We ran rev-vdW-DF2 on GeMoAsTe2 (P-3m1) and found that its magnetic moment per atom is 0.00 Bohr magnetons per atom.
We ran DFT-r2SCAN on Ti3Ru2Ir (P-3m1) and found that its magnetic moment per atom is 0.00 Bohr magnetons per atom.
Measurements on ZnAs2 (P21/c) find a density of 5.08 g/cm³. When tetragonal ZnAs2 (I41/amd, tetragonal) is calculated with r2SCAN+rVV10, the mass density is 5.31 g cm⁻³, the E_coh per atom is 2.72 eV per atom and the total density of states (TDOS) at EF is 0.249 per eV per atom.
We ran DFT-r2SCAN on tetragonal Li3InP2 (I-42d, tetragonal) and found that its mass density is 3.03 g cm⁻³.
We ran the Bethe-Salpeter equation (on r2SCAN's bands, from G0W0's gap) on m-HfO2 and found that its calculated E_opt (lowest bright exciton, QP gap from G0W0) is 5.70 eV.
We ran DFT-r2SCAN on orthorhombic Rb2LiAsO4 (Cmc21, orthorhombic) and found that its magnetic moment per atom is 0.00 Bohr magnetons per atom.
When tetragonal BeZnSn2Sb4 (I-42m, tetragonal) is calculated with DFT-r2SCAN, the V/N is 29.9 Å³/atom.
As measured, BaZrN2 (P4/nmm) has a band gap of 1.97 eV (polycrystal, optical absorption edge). When tetragonal BaZrN2 (P4/nmm, tetragonal) is calculated with DD-r2SCANH with spin-orbit coupling, the calculated VBM–CBM gap is 2.33 eV.
We ran DFT (LDA) on trigonal Li2VCl6 (P-31m, trigonal) and found that its TDDFT absorption depth at 30.4 nm is 139.0 nm, its TDDFT absorption depth at 58.4 nm is 9.3 nm, its TDDFT reflectance at 30.4 nm is 0.25 %, its TDDFT reflectance at 58.4 nm is 11.5 % and its ratio of the absorption depth at 30.4 nm to that at 58.4 nm is 15.0.
When orthorhombic Ag2ZnI4 (Pmn21, orthorhombic) is calculated with r2SCAN+rVV10, the mass density is 5.38 g cm⁻³, the decomposition energy (negative if stable) is 7 meV atom⁻¹ and the E_coh per atom is 2.41 eV per atom.
We ran DFT-r2SCAN on hexagonal HfTaB4 (P6/mmm, hexagonal) and found that its mass density is 11.78 g cm⁻³, its E_coh per atom is 7.40 eV per atom and its total density of states (TDOS) at EF is 0.20 per eV per atom.
We ran DFT-r2SCAN on tetragonal Ca4MgTl5 (P4/mmm, tetragonal) and found that its calculated VBM–CBM gap is 0.00 eV.